Computed values

HfPbSi2N4O2 in P1 / GW (G0W0 from PBEsol) / computed minimum direct band gap: 2.471 eV
CoNiSnSi (cobalt nickel tin silicide) in P4mm, biaxial ε_∥ = -1.5%, (001) plane / r2SCAN (remark: doubtful) / DOS near E_F (about ±0.2 eV): 0.517 states/eV per atom
intermetallic FeNi in Pm-3m / PBEsol / magnetization M: 1.74 μB/atom; vs measured: Fe0.5Ni0.5 (alloy, Fm-3m): saturation moment per atom = 1.65 μB (magnetisation)
C, nanosheet, uniaxial ε = +3% along the shortest lattice translation / r2SCAN (remark: doubtful) / electron work function: 4.38 eV
TiS2 in P63/mmc, -0.5% uniaxial strain along [0001] / LDA (remark: without LO-TO splitting) / ω_max(Γ): 403 cm-1
SrCaAl2O6 (strontium calcium aluminum oxide) in P4/mmm, pressurized to 6 GPa / PBE / volume change: -3.541 %
NaHTeO4 in P21/c, in the unit cell of NaHSeO4 / HSE06@PBE / computed bandgap: 4.33 eV
intermetallic Pd2Co3 in R-3m / LDA (remark: doubtful: it includes the strain energy of another functional's geometry) / formation energy per atom: 0.14 eV atom⁻¹